Computed values

[r²SCAN+rVV10] cubic antiperovskite Mg₃SbN: mass per unit volume = 4.26 g cm⁻³, ΔE vs. competing phases = -57 meV atom⁻¹, cohesive energy = 3.39 eV atom⁻¹
[DFT-PBE] Tl₂TeS₂ in Pnnm: total magnetic moment per atom = 0.00 μ_B/atom
[HSE06+D3] SrGeOTeS in P2₁2₁2₁: theoretical minimum vertical gap between the valence and conduction bands = 2.97 eV, mass per unit volume = 4.81 g cm⁻³
[DFT-r2SCAN] RbK3SnO3 in P1: mass per unit volume = 2.95 g cm⁻³, ΔE vs. competing phases = 59 meV atom⁻¹, cohesive energy = 3.29 eV atom⁻¹
[DFT-r2SCAN] ScAuCd in P-62m: incompressibility = 97 GPa
[DFT-r2SCAN] Tm₃Mg₅Pd₈ in Pm3̄m: mass per unit volume = 8.75 g cm⁻³, ΔE vs. competing phases = 7 meV atom⁻¹, density of states at the Fermi level = 0.49 per eV per atom
[DFT-HSE06] CsInF₃ in Fm3̄m: theoretical minimum vertical gap between the valence and conduction bands = 4.38 eV
[DFT-r2SCAN] NaFe₄As₄ in P4mm: total magnetic moment per atom = 0.00 μ_B/atom
[DFT-PBE] Ti₃N₄ in P6₃/m: total magnetic moment per atom = 0.00 μ_B/atom
[DFT-r2SCAN] V2Sb in I4/mmm: site magnetic moment (max.) = 1.80 Bohr magnetons, magnetisation μ_0M = 0.00 T, absolute DOS spin polarization at E_F = 0.0 %
[r²SCAN+rVV10] LiBaAgS2 in I-4m2: volume = 21.3 A^3/atom
[r²SCAN+rVV10] Ho(OH)₃ in R3 (remark: 4f moments left out): total magnetic moment per atom = 0.00 μ_B/atom; vs measured: Ho(OH)3 (P63/m): saturation moment per atom 1.086 μB (single crystal, along c, saturation magnetization in fields up to 14 kG)